DFT results

rVV10 gives SnCd3Se2Te2 [No. 160] a ΔEf of -0.38 eV atom⁻¹.
HSEsol predicts that NiAg2 [I4/mmm] has a mean atomic volume of 14.5 Å³/atom.
HSEsol predicts that copper zinc tin sulphide [No. 111] (-1.2% biaxial strain in the (001) plane) has a theoretical minimum direct band gap of 1.206 eV, a strain-induced change in total energy of 1.903 meV/atom and a mean in-plane stress σ∥ (positive = tensile) of -1.163 GPa.
SCAN predicts that MgPdCuGe [No. 216] has a ΔEf of -0.38 eV atom⁻¹.
PBEsol+SOC predicts that CeCuOTe [No. 129] has a magnetization M of 0.24 μB/atom.
PET-OMAD-S (machine-learned potential) gives Ga3BN4 [No. 215] a shear modulus (VRH average) of 125.8 GPa, a modulus of elasticity (Hill average) of 317.0 GPa, a maximum zone-centre vibrational frequency of the computational cell of 726.3 cm-1, a BN–GaN mixing energy (F-43m endmembers as reference) of 192.6 meV/atom, a Hill-averaged Poisson ratio of 0.260 and an empirical-model Hv of 19.00 GPa.
r2SCAN gives IrPtSi [F-43m] a D(E) averaged from about 0.2 eV below to about 0.2 eV above EF of 0.279 states/eV per atom, a mean magnitude of the group velocity on the Fermi surface of 11.15 10⁵ m/s, a shear modulus (VRH average) of 99.50 GPa, a modulus of elasticity (Hill average) of 264.7 GPa, a C11 of 491.1 GPa and a C12 of 144.2 GPa.
r2SCAN predicts that W5Mo [No. 123] has a density of 17.71 g/cm³, an avg. NN distance rNN of 2.741 Å, a lattice parameter along the a axis of 3.166 Å, a c-axis length of 9.499 Å and an average distance from the W site to the atoms in its nearest-neighbour shell of 2.840 Å.
r²SCANh predicts that CuCoS2 [No. 11] has a theoretical Eg of 1.21 eV.
BEEF-vdW gives Ca3Al [No. 187] (remark: without LO-TO splitting) a highest phonon wavenumber at q = 0 (without LO–TO splitting) of 231 cm-1.
PET-MAD-S 1.6 (machine-learned potential) gives PbCd4SeTe4 [I4/mmm] (remark: without LO-TO splitting) a highest phonon wavenumber at q = 0 (without LO–TO splitting) of 124 cm-1.
PBEsol gives Na2YScTe4 [No. 10] a directionally averaged hole effective mass (harmonic mean) of 0.286 m_0, a shear modulus (VRH average) of 20.19 GPa, a modulus of elasticity (Hill average) of 50.48 GPa, a maximum zone-centre vibrational frequency of the computational cell of 224.3 cm-1, a Hill-averaged Poisson ratio of 0.250 and a longitudinal sound velocity vl (polycrystalline) of 3.526 km/s.
r2SCAN predicts that Cr3Co4Zn [No. 166] has a density of 8.414 g/cm³, an avg. NN distance rNN of 2.416 Å, a lattice parameter along the a axis of 3.987 Å, a c-axis length of 19.65 Å and an average distance from the Cr site to the atoms in its nearest-neighbour shell of 2.567 Å.
PET-OMAD-S (machine-learned potential) predicts that BeCdZnS3 [No. 8] has a maximum zone-centre vibrational frequency of the computational cell of 596.1 cm-1.
rMGGAC gives cubic trisodium antimonide a theoretical Eg of 1.52 eV. In experiments on Na3Sb (α, P63/mmc), the band gap is 1.1 eV.
OFR2 gives Pt2CuZn [No. 123] a D(E) averaged from about 0.2 eV below to about 0.2 eV above EF of 0.463 states/eV per atom and a mean magnitude of the group velocity on the Fermi surface of 5.748 10⁵ m/s.
PBEsol gives CsRbY2O4 [No. 187] (on the lattice of CsRbLa2O4) a static relative permittivity of 46.4.
PBEsol gives Sr5MgS6 [No. 12] (remark: doubtful) a CBM effective mass of 0.42 m_0.
PBEsol gives MoPdGeSi [No. 31] a mean atomic volume of 15.0 Å³/atom.
PET-OMat-S (machine-learned potential) gives TiSi3C4 [No. 115] a mean atomic volume of 11.2 Å³/atom.
PBEsol gives Ag2GaInS4 [No. 82] (remark: without LO-TO splitting) a highest phonon wavenumber at q = 0 (without LO–TO splitting) of 335 cm-1.
r2SCAN predicts that Ti3Rh [No. 225] (remark: not the ground state) has a D(E) averaged from about 0.2 eV below to about 0.2 eV above EF of 0.639 states/eV per atom, a mean magnitude of the group velocity on the Fermi surface of 2.294 10⁵ m/s, a degree of spin polarisation around EF of -55.94 % and a maximum local spin moment of 1.493 μB.
SevenNet-l3i5 (machine-learned potential) gives Ca4Cu4SbAs3 [No. 107] a polycrystalline transverse sound velocity of 2.096 km/s and a Debye temperature derived from elastic moduli of 254.5 K.
PBEsol gives Ca2CuO2Br [No. 166] (on the lattice of Ca2CuO2Cl) a theoretical minimum direct band gap of 2.699 eV.
LDA predicts that MgCN2 [R-3m] (+2% biaxial strain in the (0001) plane) has a mean atomic volume of 11.0 Å³/atom.
HSE06+D3(BJ) predicts that N2S3O2 [No. 15] has a mean atomic volume of 17.3 Å³/atom.
LDA gives Na2TlTaSe4 [No. 121] a mean atomic volume of 25.2 Å³/atom.
r²SCAN+D3(BJ) predicts that Na2CsNbO4 [I-42m] (-3% biaxial strain in the (001) plane, other dimensions held) has a softest optical mode frequency at q = 0 (negative if unstable) of 89.12 cm-1, an average high-frequency dielectric constant of 2.953, a zero-frequency electronic refractive index (directional average) of 1.718 and an extraordinary minus ordinary refractive index of 0.017.
rVV10 gives uzonite (tetraarsenic pentasulfide) a mean atomic volume of 25.5 Å³/atom. When it is measured, the volume is 25.16 Å³/atom (diffraction).
WC+SOC gives CsK3S2 [No. 115] a theoretical Eg of 1.97 eV.
MS2 predicts that 2H-zinc monoselenide has a theoretical Eg of 1.71 eV. Measurements on it find a band gap of 2.79 eV (single crystal, 295 K, photoconductivity maximum).
LDA predicts that Sc2NiGa [No. 123] has a ΔEf of -0.61 eV atom⁻¹.